{"compound": "As1 O3 Rb3 S1", "space_group": "P21/m, monoclinic", "method": "r²SCAN", "electrons per atom (filled shells, Rb 4p)": 6.0, "band centre from the valence band top (filled shells, Rb 4p) [eV]": -9.50, "electrons per atom (filled shells, As 4s)": 0.6, "band centre from the valence band top (filled shells, As 4s) [eV]": -8.08, "electrons per atom (filled shells, As 4p)": 1.6, "band centre from the valence band top (filled shells, As 4p) [eV]": -4.64}
{"compound": "Ag2 Ba1 Ge1 S2 Se2", "space_group": "C2, monoclinic", "method": "HSE06", "calculated band gap [eV]": 1.33}
{"compound": "Ni15 Sb4 Ta1", "space_group": "P4/mmm, tetragonal", "method": "r²SCAN", "states at the Fermi level [per eV per atom]": 0.68}
{"compound": "F4 Ni1 Sn1", "space_group": "C2, monoclinic", "method": "r²SCAN+U+rVV10", "magnetic moment [μB per atom]": 0.00}
{"compound": "Cl8 Fr1 Ga3", "space_group": "C2/m, monoclinic", "method": "r²SCAN+rVV10", "electron mass (along b) [m_e]": 1.2, "electron mass (at 19° from the normal to the bc plane) [m_e]": 1.7, "electron mass (at 19° from c) [m_e]": 8.9}
{"compound": "YAuPb", "space_group": "F-43m", "method": "r²SCAN", "volume [Å³ per atom]": 26.2, "observed": "volume 25.39 Å³/atom (diffraction)"}
{"compound": "Sm2 Te5", "space_group": "Cmcm, orthorhombic", "method": "r²SCAN+rVV10", "volume [Å³ per atom]": 30.3}
{"compound": "Cr1 Ni2 Pt1", "space_group": "I-4m2, tetragonal", "method": "r²SCAN", "mean Bader basin volume (Cr) [Å³]": 9.5, "mean Bader basin volume (Ni) [Å³]": 11.0, "mean Bader basin volume (Pt) [Å³]": 17.7}
{"compound": "Cu1 La2 S5 Sb1", "space_group": "Ima2, orthorhombic", "method": "r²SCAN", "mean Bader charge (La) [e]": 1.93, "mean Bader charge (Cu) [e]": 0.53, "mean Bader charge (Sb) [e]": 1.21, "mean Bader charge (S) [e]": -1.12}
{"compound": "Ga2 In5 Sn5", "space_group": "C2/m, monoclinic", "method": "r²SCAN", "nearest neighbours (Ga–Sn) [Å]": 2.93, "nearest neighbours (In–Ga) [Å]": 3.06, "nearest neighbours (In–Sn) [Å]": 3.13}
{"compound": "Np1 O4 Tm1", "space_group": "R-3m, rhombohedral", "method": "r²SCAN", "effective density of valence states at 300 K [per cm³]": 4.6e+19, "distance to the next valence band of its spin [eV]": 0.22, "distance to the valence top of the other spin [eV]": 1.81}
{"compound": "As2 K2 O9 U1", "space_group": "Pmmn, orthorhombic", "method": "r²SCAN", "electron density of states mass [m_e]": 36, "effective density of conduction states at 300 K [per cm³]": 5.5e+21, "distance to the next conduction band [eV]": 0.00, "hole mass [m_e]": 11, "hole density of states mass [m_e]": 6.3, "effective density of valence states at 300 K [per cm³]": 4e+20}